Q: What does LDA give for K2MgCoH6 [P-3m1, No. 164] (remark: doubtful: it includes the strain energy of another functional's geometry)?
A: The E_f is -0.37 eV/atom.

Task: estimate the r2SCAN result for ordered MgIn0.75Ga0.25 [P4/mmm, No. 123].
Answer: E_f -0.13 eV/atom

Task: estimate the HSE06 result for titanite-type CaGe2O5 [C2/c, No. 15].
Answer: E_f -2.20 eV/atom

Task: estimate the r2SCAN result for Cr4CoGaS8 [F-43m, No. 216] (remark: doubtful: it includes the strain energy of another functional's geometry).
Answer: E_f -0.90 eV/atom

Q: What does MACE-MPA-0 (machine-learned potential) give for Na2NiCl5 [I4mm, No. 107] (remark: doubtful: it relaxed to a cell whose proportions differ from the given one's by over 8%)?
A: The E_f is -1.20 eV/atom.

Q: What does PET-OMat-S (machine-learned potential) give for Na2IrBr6 [Fm-3m]?
A: The E_f is -0.89 eV/atom.

Q: What does PBEsol give for NaZnGa2 [Cmcm, No. 63]?
A: The E_f is -0.10 eV/atom.

Task: estimate the PET-OMat-S (machine-learned potential) result for Ta2GaC MAX phase [P63/mmc, No. 194].
Answer: E_f -0.55 eV/atom

Q: What does RPA@r2SCAN give for tantalum digermanide [I4/mmm, No. 139]?
A: The E_f is -0.19 eV/atom.

Task: estimate the HSE06 result for YbRuO3 [Pnma, No. 62] (remark: doubtful: it includes the strain energy of another functional's geometry).
Answer: E_f -2.14 eV/atom

Task: estimate the HSE06 result for SnAsSe2 [P21/m] (remark: doubtful: it includes the strain energy of another functional's geometry).
Answer: E_f -0.14 eV/atom

Q: What does rev-vdW-DF2 give for TiAg [P4/mmm]?
A: The E_f is 0.07 eV/atom.
When TiAg (P4/nmm) is measured, the formation enthalpy is -3.199 kJ/mol (powder, direct synthesis calorimetry).